Simulation summary

monoclinic Ba2PdUO6 (barium palladium uranium oxide) [C2/m, no. 12] by r2SCAN meta-GGA → volume per atom 16.2 A^3/atom
monoclinic AgRhF4 (silver rhodium fluoride) [C2/c, no. 15] by r2SCAN meta-GGA → volume per atom 14.4 A^3/atom
orthorhombic intermetallic VW6Cr [Cmmm, no. 65] by r2SCAN meta-GGA → volume per atom 15.1 A^3/atom
tetragonal BaAcMnO4 (barium actinium manganese oxide) [I4mm, no. 107] by r2SCAN+U → volume per atom 14.9 A^3/atom
tetragonal intermetallic SrLa2YCo [P4/mmm, no. 123] by r2SCAN meta-GGA → volume per atom 34.3 A^3/atom
rhombohedral intermetallic RhPd2Cu [R3m, no. 160] by r2SCAN meta-GGA → volume per atom 14.0 A^3/atom
tetragonal intermetallic RuIrZn [I4mm, no. 107] by r2SCAN meta-GGA → volume per atom 13.9 A^3/atom
tetragonal intermetallic Ni4Zn5 [I4/mmm, no. 139] by r2SCAN meta-GGA → volume per atom 11.9 A^3/atom
BaSe2 [C2/m] by r2SCAN+rVV10 → volume per atom 31.7 A^3/atom; vs observed: BaSe2 (C2/c): volume = 33.10 Å³/atom (diffraction)
rhombohedral Cu6PS5Br [R3c, no. 161] by r2SCAN meta-GGA → volume per atom 17.3 A^3/atom; vs observed: Cu6PS5Br (Cc): volume = 17.41 Å³/atom (diffraction)
monoclinic NaCd2OsO6 (sodium cadmium osmium oxide) [P21/c, no. 14] by r2SCAN meta-GGA → volume per atom 12.4 A^3/atom
orthorhombic CuAu14Sb (copper gold antimonide) [Amm2, no. 38] by r2SCAN meta-GGA → volume per atom 17.6 A^3/atom
LaPt2Si2 [P21/c] by r2SCAN meta-GGA → volume per atom 18.4 A^3/atom
Y12Rh6Sn [Im-3] by r2SCAN meta-GGA → volume per atom 25.5 A^3/atom
orthorhombic ordered NaSr0.5Ca0.5F4 [Imm2, no. 44] by r2SCAN meta-GGA → volume per atom 14.0 A^3/atom
PuSeS [P21/c] by r2SCAN meta-GGA → volume per atom 22.5 A^3/atom
monoclinic intermetallic Pt2Cu5Au2 [C2/m, no. 12] by r2SCAN meta-GGA → volume per atom 14.0 A^3/atom
tetragonal intermetallic LaNb2Ga4 [I4/mmm, no. 139] by r2SCAN meta-GGA → volume per atom 18.9 A^3/atom
cubic PbCs4Ge3Cl12 [Im-3m, no. 229] by r2SCAN+rVV10 → volume per atom 30.4 A^3/atom
tetragonal ordered ZrCuGe0.5Si0.5As [P-4m2, no. 115] by r2SCAN meta-GGA → volume per atom 16.4 A^3/atom
RbTlRhCl6 [P312] by r2SCAN+rVV10 → volume per atom 30.7 A^3/atom
tetragonal Ca8Bi5As (calcium bismuth arsenide) [I-4, no. 82] by r2SCAN+rVV10 → volume per atom 30.4 A^3/atom
monoclinic CsTlSnSe3 (cesium thallium tin selenide) [C2/m, no. 12] by r2SCAN+rVV10 → volume per atom 35.1 A^3/atom
hexagonal intermetallic ZrPd3Au3 [P63/m, no. 176] by r2SCAN meta-GGA → volume per atom 16.8 A^3/atom